Computed values

At the r2SCAN meta-GGA level, Sr2PdPt4As3 [P-4m2] shows a V/N of 20 Å^3/atom.

At the r2SCAN meta-GGA level, Y₂MnAuC [P4/mmm, tetragonal] shows a V/N of 19 Å^3/atom.

At the r2SCAN+U level, SrPu4O12 [C2/m] shows a V/N of 17 Å^3/atom.

According to r2SCAN+rVV10, KCeVS₄ [P2₁/m, monoclinic] has a V/N of 25 Å^3/atom.

According to r2SCAN meta-GGA, ordered Sr₀.₂₅Ca₀.₇₅Zn₂ [R3m, rhombohedral] has a V/N of 20 Å^3/atom.

At the r2SCAN+U level, CsPuNbO₆ [Imma, orthorhombic] shows a V/N of 17 Å^3/atom.

According to r2SCAN meta-GGA, TiNi₁₂ [I4/mmm, tetragonal] has a V/N of 11 Å^3/atom.

At the r2SCAN meta-GGA level, BaAuF₆ [C2/m, monoclinic] shows a V/N of 17 Å^3/atom.

According to r2SCAN meta-GGA, LaPt2GaAl [P4/nmm] has a V/N of 20 Å^3/atom.

According to r2SCAN meta-GGA, Fe₂Ge₃ [R3̄c, rhombohedral] has a V/N of 16 Å^3/atom.

According to r2SCAN+rVV10, Na₂TlYBr₆ [R3, rhombohedral] has a V/N of 32 Å^3/atom.

According to r2SCAN+rVV10, C15H17NO3 [P21] has a V/N of 9 Å^3/atom.

At the r2SCAN+rVV10 level, LuInBr₆ [C2, monoclinic] shows a V/N of 32 Å^3/atom.

According to r2SCAN+U, delafossite silver cobalt oxide [R3̄m, rhombohedral] has a V/N of 11 Å^3/atom.

At the r2SCAN meta-GGA level, Dy₂Ti₂O₅Se₂ [I4/mmm, tetragonal] shows a V/N of 16 Å^3/atom.

According to r2SCAN meta-GGA, Y₄AlGe₈ [Pmm2, orthorhombic] has a V/N of 21 Å^3/atom.

According to r2SCAN+U, Cs2CaU2O7 [I4/mmm] has a V/N of 19 Å^3/atom.

According to r2SCAN meta-GGA, Zr2TiNi4As4 [Pm] has a V/N of 16 Å^3/atom.

According to r2SCAN meta-GGA, perovskite cadmium hafnate has a V/N of 12 Å^3/atom.

According to r2SCAN meta-GGA, Rh₂CdGa [P4/mmm, tetragonal] has a V/N of 15 Å^3/atom.

According to r2SCAN meta-GGA, MnCu4Zn7 [P-1] has a V/N of 13 Å^3/atom.

At the r2SCAN meta-GGA level, rock-salt GeS [Fm-3m] shows a V/N of 20 Å^3/atom. When GeS (Pnma) is measured, the volume is 20.54 Å³/atom (diffraction).

At the r2SCAN meta-GGA level, RhAgSn₄ [I4/mcm, tetragonal] shows a V/N of 22 Å^3/atom.

At the r2SCAN meta-GGA level, Rh7Ir4Pt [P-1] shows a V/N of 14 Å^3/atom.

At the r2SCAN meta-GGA level, TiTe (titanium monotelluride) [Pnma, orthorhombic] shows a V/N of 22 Å^3/atom. When TiTe (P63/mmc) is measured, the volume is 20.34 Å³/atom (diffraction).

According to r2SCAN+rVV10, ordered K₁.₅Na₀.₅S [Ibam, orthorhombic] has a V/N of 29 Å^3/atom.

At the r2SCAN+rVV10 level, Cs2YGaCl6 [P21/c] shows a V/N of 33 Å^3/atom.

At the r2SCAN meta-GGA level, LaPd₂AsP [P4/nmm, tetragonal] shows a V/N of 19 Å^3/atom.

At the r2SCAN+U level, Mg₂MnSnO₆ [R3, rhombohedral] shows a V/N of 10 Å^3/atom.

At the r2SCAN meta-GGA level, TiFeCoIn [F4̄3m, cubic] shows a V/N of 14 Å^3/atom.

According to r2SCAN meta-GGA, Li₂TaN₂F [Pmmn, orthorhombic] has a V/N of 10 Å^3/atom.

According to r2SCAN meta-GGA, RhPdZn2 [P4/mmm] has a V/N of 14 Å^3/atom.